DFT results

| Compound | Space group | System | Theory | Remark | Result | observed |
|---|---|---|---|---|---|---|
| YScInAlO6 | R3 | +3% uniaxial strain along [1-100] | SevenNet-0 (machine-learned potential) | - | volume 12.3 Å³/atom | - |
| WReO₆ | P4/mmm | - | SevenNet-l3i5 (machine-learned potential) | - | volume 14.0 Å³/atom | - |
| orthorhombic OsB2 | Pmmn | - | r2SCAN | - | volume 9.2 Å³/atom | volume = 9.18 Å³/atom (diffraction) |
| wurtzite SiGe | P63mc | +2.4% biaxial strain in the (0001) plane | r2SCAN | - | lowest optical phonon at the zone centre (negative if imaginary) 79.29 cm⁻¹ | - |
| Ga₃Al₃P₄As₂ | Pmm2 | +1% [010] uniaxial strain | GFN1-xTB (tight binding) | - | volume 22.2 Å³/atom | - |
| Sc₂AlGaN₄ | Pmmm | - | PBEsol | - | formation energy -1.30 eV/atom | - |
| LuAl₃C₃ | P6₃/mmc | - | PBEsol | - | formation energy -0.36 eV/atom | - |
| Li₂TaNbO₆ | C2/m | +2.4% [100] uniaxial strain | PBE | - | computed band gap 3.66 eV | - |
| Y₂Sc₅GaN₈ | P4/mmm | - | r2SCAN | - | formation energy -1.79 eV/atom | - |
| Y₂MnAsO₇ | Imma | - | PBE+U | - | largest spin moment on one atom 3.900 μB | - |
| Ru₂CoNiAl₄ | R3̄m | - | PBEsol | - | lattice constant a 4.126 Å; lattice constant c 20.19 Å; density 7.158 g/cm³; mean distance to the nearest neighbour 2.509 Å | - |
| 6H-silicon carbide | - | (0001) in-plane biaxial strain of +1% | PBEsol | - | volume 10.5 Å³/atom | unstrained SiC (6-layer polytype, P63mc): volume = 10.36 Å³/atom (diffraction) |
| ThPd | Pnma | (001) in-plane biaxial strain of +1.5% | r2SCAN | - | longest distance from Th to its first shell of neighbours 3.167 Å; strain normal to the (001) plane -2.290 % | - |
| GaN (gallium(III) nitride) | - | sheared by +4.5% between the [11̄00] and [0001] axes | PET-OMat-S (machine-learned potential) | without LO-TO splitting | highest zone-center phonon frequency 652 cm-1 | unstrained GaN (P63mc): highest zone-centre phonon = 692 cm⁻¹ (300 K, inelastic x-ray scattering) |
| AlBN₂ | P3m1 | external pressure of 4 GPa | GW (G₀W₀@PBE) | - | computed band gap 5.51 eV | - |
| Si₅Ge₄Sn | R3m | - | PET-OMAD-S (machine-learned potential) | - | formation energy 0.05 eV/atom | - |
| LaSb2FeO6 | R3 | at 7.5 GPa | CHGNet 0.3.0 (machine-learned potential) | - | volume 13.5 Å³/atom | - |
| B2 ruthenium aluminide | Pm3̄m | - | r2SCAN+rVV10 | - | density of states within about 0.2 eV of the Fermi level 0.753 states/eV per atom; mean Fermi velocity 5.844 10⁵ m/s; shear modulus (Hill average) 120.0 GPa; Young's modulus (Hill average) 306.3 GPa; elastic constant C11 354.2 GPa; elastic constant C12 165.7 GPa | shear modulus = 106 GPa (polycrystal, experimental column of Table 8), Young's modulus = 267 GPa (B2) |
| SnGe | P2 | - | PET-MAD-S 1.6 (machine-learned potential) | - | volume 23.4 Å³/atom | - |
| MoCrSb4 | P2 | - | PET-OMat-S (machine-learned potential) | - | shear modulus (Hill average) 35.12 GPa; Young's modulus (Hill average) 86.82 GPa; Poisson's ratio (Hill average) 0.236; longitudinal speed of sound in a polycrystal 3.675 km/s; transverse speed of sound in a polycrystal 2.160 km/s; elastic Debye temperature 249.4 K | - |
| AgInS₂ (AIS) | Aem2 | - | SevenNet-l3i5 (machine-learned potential) | - | volume 25.5 Å³/atom | AgInS2 (R-3m): volume = 19.76 Å³/atom (diffraction) |
| Hf₂MoCN₂ | P3̄m1 | - | PBEsol | doubtful: it includes the strain energy of another functional's geometry | formation energy -1.12 eV/atom | - |
| SnGe₂Si₅ | P3m1 | (0001) in-plane biaxial strain of +1.6% | r2SCAN | - | density of states within about 0.2 eV of the Fermi level 0.079 states/eV per atom; energy relative to the unstrained cell 6.294 meV/atom; mean in-plane stress, positive in tension 2.839 GPa | - |
| RuGe | Pm-3m | -2.4% uniaxial strain along [001] | PBE | - | energy relative to the unstrained cell 8.621 meV/atom; uniaxial stress, positive in tension -8.270 GPa | - |